Calculated properties

formula  space group  system  functional  remark  result  experiment
HfInZn  P4/nmm  -  revTPSS  -  mean atomic volume 19.9 Å3/atom  -
ferroelectric LiNbO3  R3c  -  GW (G0W0 from HSE06)  -  calculated direct gap E$_{g}$,dir 5.645 eV  smallest direct gap = 4.3 eV (single crystal, 298 K, direct transition)
Na2CdZn3AlGaSe8  P1  -  hybrid DFT (HSE06)  -  electron effective mass m* 0.17 m_e  -
CdCN$_{2}$  R$\bar{3}$m  -  hybrid DFT (HSE06)  -  a-axis length 3.578 Å; unit-cell parameter c 14.53 Å; theoretical density 4.715 g/cm3; mean nearest-neighbour distance 1.516 Å; shortest bond length from C to its first coordination sphere 1.226 Å; largest C–ligand distance in the first coordination shell 1.226 Å  a = 3.532, c = 14.555 Å (diffraction)
TaNbW2C2  P3m1  -  DFT (r2SCAN)  -  ρ$_{ph}$(300 K) in the ab plane 13.43 μΩ-cm; phonon-induced electrical resistivity in the c direction at 300 K 10.46 μΩ-cm; electron-phonon interaction constant lambda 0.375; electronic mean free path at T = 300 K 9.275 nm  -
TaZrC  P31m  -  r2SCAN+SOC  -  mean atomic volume 15.3 Å3/atom  -
HfZr$_{3}$Zn$_{2}$N$_{2}$  Cm  -  hybrid DFT (HSE06)  -  density of states within about 0.4 eV of the Fermi energy 0.346 states/eV per atom; enthalpy of mixing ΔH$_{mix}$ from the R$\bar{3}$m end members Hf$_{2}$ZnN and Zr$_{2}$ZnN -2.522 meV/atom  -
SrCaZnAs2  Cmc21  -  DFT-PBEsol  -  reciprocal of the direction-averaged inverse hole effective mass 0.229 m_e; Hill-averaged shear modulus G$_{H}$ 31.44 GPa; polycrystalline Young's modulus (Hill) 77.64 GPa; VRH Poisson's ratio 0.235; v$_{L}$ (polycrystal) 4.398 km s⁻¹  -
MnCo$_{4}$Ga$_{3}$  R$\bar{3}$m  -  hybrid DFT (HSE06)  -  calculated electronic band gap 0.00 eV  -
YPt$_{4}$In  F$\bar{4}$3m  -  hybrid DFT (HSE06)  without LO-TO splitting  highest-frequency Γ mode without LO–TO splitting 244 cm-1  -
RbCsAg$_{3}$AuSb$_{2}$  Cm  -  N12  -  electron effective mass m* 0.28 m_e  -
TiO  P-62m  -1.6% biaxial strain in the (10-10) plane  hybrid DFT (HSE06)  -  calculated electronic band gap 0.00 eV  -